[SOGGA] LaLi₄In intermetallic [Cmmm]: electronic density of states near the Fermi level (within about 0.2 eV) = 0.614 states/eV per atom
[r2SCAN] antiperovskite Mn3PtN [Pm-3m] (remark: not the ground state): minimum optical phonon frequency ω_min at the Γ point (imaginary modes negative) = 133.4 cm-1
[TASK] CaIr₂O₆ (calcium iridium oxide) [P3̄1m]: magnetic moment = 0.25 μB/atom
[PET-MAD-S 1.6 (machine-learned potential)] Ge₂SSe [I4₁/amd] (remark: without LO-TO splitting): ω_max(Γ) = 179 cm-1
[TPSS] TiPtSi [P63mc]: mean atomic volume = 15.1 Å^3/atom
[PBEsol+SOC] TiAu5 [Cmmm]: magnetic moment = 0.11 μB/atom
[PBEsol+DMFT] AlB2-type MnB2 [P6/mmm], +2.25% shear strain between [0001] and [11-20]: largest long-lived d-shell local moment in the paramagnetic state = 1.809 Bohr magnetons, largest instantaneous d-electron local moment = 2.496 Bohr magnetons
[SevenNet-l3i5 (machine-learned potential)] CaPbHfZrO₆ [Cm] (remark: doubtful: the cell and its end members may not have kept one structure): E_mix (ref. CaPbHf₂O₆ and CaPbZr₂O₆, both Imm2) = -0.383 meV atom⁻¹
[MACE-MPA-0 (machine-learned potential)] MnZn₂CoSe₄ (manganese zinc cobalt selenide) [P4̄2m] (remark: doubtful: it relaxed to a cell whose proportions differ from the given one's by over 8%): formation energy per atom = -0.42 eV atom⁻¹
[EAM (force field)] AuAg intermetallic [P6̄m2]: mean atomic volume = 16.8 Å^3/atom
[PBEsol] BaMgZnSe3 [Cmcm]: formation energy per atom = -1.33 eV atom⁻¹
[r2SCAN] AgC₂N₃ [Pnma], uniaxial [001] strain of -2%: unit cell dimension a = 16.10 angstrom, lattice parameter b = 3.577 angstrom, cell length c = 6.084 angstrom, mass density = 3.297 g/cm3, avg. NN distance rNN = 1.339 angstrom, minimum distance from C to its nearest neighbors = 1.167 angstrom [experimental value: AgC2N3 (Pnma): a = 16.133, b = 3.612, c = 5.983 Å (diffraction, on the paper's own axes)]
[SevenNet-0+D3(BJ) (machine-learned potential)] 3R-MoS₂ [R3m], uniaxial [112̄0] strain of +1.5% (remark: without LO-TO splitting): ω_max(Γ) = 420 cm-1 [experimental value: unstrained MoS2 (P63/mmc): highest zone-centre phonon = 470 cm⁻¹ (300 K, infrared reflectivity)]
[PBEsol] AuZnIn intermetallic [F4̄3m] (remark: doubtful: two programs disagree under PBEsol): electron-phonon coupling constant λ = 0.502
[HSE06] Cr₄Ru intermetallic [I4/m], (001) in-plane biaxial strain of -2% (remark: without LO-TO splitting): ω_max(Γ) = 358 cm-1
[PBEsol] Ca₂CO₄ [Pnma]: mean atomic volume = 12.0 Å^3/atom